* Pb<sub>3</sub>SnO<sub>6</sub> (lead tin oxide) (space group R-3), (11-20) facet, t<sub>film</sub> = 11.9 Å: DFT-r2SCAN ionization potential (IP) 5.5 eV
* Ru2CoNi3Al6 (space group P3m1), neutral Al-on-Ni antisite (site 1 of 3), 36-atom cell, from the pure elements: rev-vdW-DF2 (remark: doubtful: it includes the strain energy of another functional's geometry) formation energy E<sub>f</sub> 1.4 eV
* ordered In<sub>0.4</sub>Ga<sub>0.6</sub>As<sub>0.2</sub>Sb<sub>0.8</sub> (space group Imm2), (010) facet, t<sub>film</sub> = 4.4 Å: r2SCAN+D4 conduction band minimum below the vacuum level 4.2 eV
* baddeleyite-type HfO<sub>2</sub>, (110) facet, t<sub>film</sub> = 10.8 Å: SevenNet-l3i5 (machine-learned potential) surface energy 1.3 J/m^2
* W-Ru-Ir-Cu compound W<sub>2</sub>RuIr<sub>4</sub>Cu (space group P3m1): DFT-PBEsol mean atomic volume 14 Å³/atom
* Sc-Ir-In compound Sc<sub>5</sub>Ir<sub>4</sub>In (space group P4/mmm): WC (remark: doubtful: it includes the strain energy of another functional's geometry) ΔH<sub>f</sub> -0.9 eV per atom
* Ir-Co compound IrCo (space group P-6m2), (11-20) facet, t<sub>film</sub> = 7.9 Å: HISS magnetic moment 1.5 μB per atom
* Mo<sub>2</sub>C (molybdenum carbide) (space group P-31m), (10-10) facet, t<sub>film</sub> = 4.5 Å: DFT-r2SCAN average distance from each atom to its closest neighbor 2.060 angstrom, slab thickness between the outermost nuclei 3.028 angstrom, shortest interatomic distance 2.026 angstrom
* ordered HfSn<sub>0.5</sub>Ge<sub>0.5</sub>O<sub>4</sub> (space group Cmm2), P substitutional on O (P<sub>O</sub>) (site 4 of 4), 1 in every 32 substituted: DFT-r2SCAN unit cell dimension a 6.758 angstrom, cell parameter along the b axis 6.647 angstrom, unit cell dimension c 6.351 angstrom, average bond length at the dopant site (3 nearest neighbors) 2.373 angstrom, change in cell volume per atom 2.366 %
* ordered CdS<sub>0.8</sub>Se<sub>0.2</sub> (space group I-4): HISS+SOC m<sub>e</sub>* 0.17 m_e
* MgGeO<sub>3</sub> ilmenite, (10-11) facet, t<sub>film</sub> = 12.3 Å: SCAN calculated band gap 3.1 eV; vs experiment: bulk MgGeO3 (Pbca): optical gap 5.68 eV (polycrystal, 295 K, diffuse reflectance)
* Sc<sub>6</sub>PtSe<sub>2</sub> (scandium platinum selenide) (space group P-62m), (10-10) facet, t<sub>film</sub> = 6.5 Å: DFT-PBEsol density of states N(E) averaged over approximately E<sub>F</sub> ± 0.2 eV 1.488 states/eV per atom
* Ba-Ca-Zn compound BaCaZn, thin (110)-oriented layer, around 11 angstroms thick, outermost barium swapped out for strontium: DFT-PBEsol average distance from each atom to its closest neighbor 3.131 angstrom, vertical height h between the lowest and highest atoms 8.524 angstrom, d<sub>NN</sub> between a substituted site and the rest of the film 3.207 angstrom
* ordered Ga<sub>0.25</sub>Al<sub>0.75</sub>As<sub>0.75</sub>Sb<sub>0.25</sub> (space group Amm2), In substitutional on Ga (In<sub>Ga</sub>), 25% In doping: DFT-HSE06 calculated largest spacing between adjacent energy levels near the Fermi level 1.003 eV, calculated ε(lowest unoccupied) − ε(highest occupied) 1.003 eV
* CaYAgS<sub>3</sub> (calcium yttrium silver sulfide) (space group P2<sub>1</sub>/m), (010) facet, t<sub>film</sub> = 7.8 Å: r2SCAN+SOC ionization potential (IP) 5.4 eV
* CoWP<sub>2</sub> (cobalt tungsten phosphide) (space group P6<sub>3</sub>/mmc), (11-20) facet, t<sub>film</sub> = 6.5 Å: DFT-PBEsol (remark: doubtful) density of states N(E) averaged over approximately E<sub>F</sub> ± 0.2 eV 0.767 states/eV per atom
* BeSe (space group P4/nmm), neutral Be vacancy, 64-atom cell: HSE06+D3(BJ) calculated largest spacing between adjacent energy levels near the Fermi level 2.912 eV, largest on-site spin moment 0.174 μ_B; vs experiment: undoped BeSe (F-43m): band gap 4.0 eV
* YbRh<sub>2</sub>Si<sub>2</sub> (ytterbium rhodium silicide) (space group I4/mmm), neutral Rh-site vacancy (V<sub>Rh</sub>), 25-atom supercell, elemental reference states: DFT-r2SCAN formation energy E<sub>f</sub> 3.1 eV
* (1 1 0) AlKFr2Cl6 surface (space group #225), 15.0 Å thick film: DFT-HSE06 conduction band minimum below the vacuum level 1.9 eV
* Mg-Y-Rh-Ni compound Mg<sub>3</sub>YRhNi<sub>7</sub> (space group Cm), Cd substitutional on Mg (Cd<sub>Mg</sub>) (next to 1 Mg, 9 Ni, 3 Rh and 3 Y), 1 in every 9 substituted: SevenNet-l3i5 (machine-learned potential) ΔE<sub>sub</sub> 0.5 eV
* Sn2TeSe6 (space group C2/m), sheet, 2 layers: r2SCAN+rVV10 calculated band gap 0.6 eV
* α-Sr2VO4 (space group I4/mmm), (100) surface, 9.4 Å film: DFT-HSE06 magnetic moment 0.1 μB per atom
* Ti-Ta-Al compound Ti<sub>2</sub>TaAl<sub>9</sub> (space group C2/m), (100) facet, t<sub>film</sub> = 13.7 Å: DFT-r2SCAN work function 4.3 eV
* Rh-Co-Ni-Al compound RhCo<sub>6</sub>Ni<sub>2</sub>Al<sub>3</sub> (space group Fmmm), neutral Al-on-Co antisite (Al<sub>Co</sub>) (next to 4 Al, 4 Co and 4 Ni), cell size N<sub>atoms</sub> = 36: BEEF-vdW density of states N(E) averaged over approximately E<sub>F</sub> ± 0.4 eV 1.066 states/eV per atom, spin polarisation near the Fermi level -58.41 %, total spin magnetic moment of the cell 27.02 μ_B, largest on-site spin moment 1.542 μ_B